PBEsol predicts that As1 In2 O8 Ta1 (Cmmm, #65) has a calculated band gap of 1.00 eV.
HSE06 predicts that B1 Co1 (P6̄m2, #187) has a calculated band gap of 0.00 eV. In experiments on B1 Co1 (Pnma), the band gap is 0 eV (a metal, no gap).
DD-RSH-CAM+SOC predicts that SrZnO2 (R-3m) (+2% biaxial strain in the (10-10) plane, other dimensions held) has a calculated band gap of 5.48 eV. In the lab, SrZnO2 (Pnma) shows a band gap of 3.95 eV (nanostructure, optical absorption edge).
WC predicts that Cd1 Mg1 O3 Zn1 (P3m1, #156) (P = 15 GPa) has a calculated band gap of 0.60 eV.
PBEsol predicts that Hg1 Pb1 Se1 Te1 (Cm, #8) (remark: doubtful: the gap is so narrow that the bands may be crossed or inverted) has a calculated band gap of 0.07 eV.
r2SCAN-L gives As3 B2 Ga1 In1 Sb1 (Cm, #8) a calculated band gap of 0.00 eV.
PBEsol predicts that C3 Nb2 Ti2 (I4/mmm, #139) has a calculated band gap of 0.00 eV.
HSE06 predicts that rhombohedral BaTiO₃ (R3m, #160) (biaxially strained by +2.4% in the (0001) plane, cell otherwise fixed) has a calculated band gap of 4.14 eV. Experiment gives unstrained BaTiO3 (perovskite, P4mm) a band gap of 3.3 eV (approximate).
DD-r2SCANH gives cubic KTaO₃ ([111] axis strained uniaxially by +2%) a calculated band gap of 4.12 eV. In the lab, unstrained KTaO3 (perovskite, Pm-3m) shows a band gap of 3.6 eV.
LAK gives Mo2 Nb2 Ru1 (I4/mmm, #139) a calculated band gap of 0.00 eV.
PBEsol+D3(BJ) predicts that Ag2 Ga1 In1 Se2 Te2 (C2, #5) (under biaxial strain of +1% in the (001) plane) has a calculated band gap of 0.16 eV.
RS-DDH predicts that ScTaO4 (Cmc21) has a calculated band gap of 5.78 eV.
PBEsol gives Ir1 Mn1 Mo1 Si1 (Imm2, #44) a calculated band gap of 0.00 eV.
HISS predicts that Al2 Ga2 P3 Sb1 (Cmm2, #35) has a calculated band gap of 1.49 eV.
HSE06 gives Ba1 Ca1 Ni1 (P2₁/m, #11) a calculated band gap of 0.00 eV.
DD-RSH-CAM predicts that Cu3 S3 Ta1 Te1 (R3m, #160) ([0001]–[11̄00] shear strain: +1.12%) has a calculated band gap of 2.92 eV.
DD-r2SCANH gives defect chalcopyrite CdIn₂Te₄ (P = 2 GPa) a calculated band gap of 1.89 eV. In experiments on CdIn2Te4 (I-4) at ambient pressure, the band gap is 1.27 eV (optical absorption).
PBEsol+D3(BJ) predicts that B1 C1 K1 (P6̄m2, #187) (remark: doubtful: the gap is so narrow that the bands may be crossed or inverted) has a calculated band gap of 0.04 eV.
B3LYP gives As1 Ga1 Na1 (C2/m, #12) (under biaxial strain of -1% in the (001) plane) a calculated band gap of 1.06 eV.
rVV10 predicts that S1 Se1 W1 (P6̄m2, #187) ([11̄00]–[0001] shear strain: +1.2%) has a calculated band gap of 0.71 eV. As measured, S1 Se1 W1 (P3m1) has an optical gap of 1.9 eV (film, 1 layer, 0 K, photoluminescence).
evGW0@r2SCAN gives Cs2KRbAu2P2 (Pm) a calculated band gap of 1.75 eV.
DD-r2SCANH gives C4 Cu1 Ga1 N2 P2 (Cmm2, #35) a calculated band gap of 5.50 eV.
GW (G0W0@HSE06) predicts that 2H-WSe₂ (under biaxial strain of +1.5% in the (0001) plane) has a calculated band gap of 1.44 eV. In the lab, unstrained WSe2 (P63/mmc) shows a band gap of 1.2 eV (indirect).
M06-SX predicts that rhombohedral BaBiO₃ ([0001] axis strained uniaxially by +1.6%) has a calculated band gap of 1.35 eV.
HSE06 gives I1 Li1 Mg1 Se1 (R3m, #160) a calculated band gap of 3.98 eV.
HSE06 predicts that Hg1 Mg7 O8 (Cmmm, #65) has a calculated band gap of 2.44 eV.
OFR2 predicts that Hg1 Mg2 S4 Zn1 (R3m, #160) has a calculated band gap of 1.22 eV.
HSE06 gives Al1 Ga1 O2 (R3̄m, #166) (uniaxial [11̄00] strain of +2.4%, laterally clamped) (remark: doubtful) a calculated band gap of 0.59 eV.
PBEsol gives Al3 Pd1 Zr2 (R3̄m, #166) ([11̄00] axis strained uniaxially by -1.5%) a calculated band gap of 0.00 eV.
HSE06 predicts that chalcopyrite AgGaS₂ (I4̄2d, #122) has a calculated band gap of 2.23 eV. In experiments on it, the band gap is 2.58 eV.
LDA gives Ge1 Li2 Pb1 S3 Se1 (Cm, #8) (under biaxial strain of -1% in the (010) plane) a calculated band gap of 1.85 eV.
HSE06 predicts that Au1 Cd1 Ge2 La1 (I4̄m2, #119) has a calculated band gap of 0.00 eV.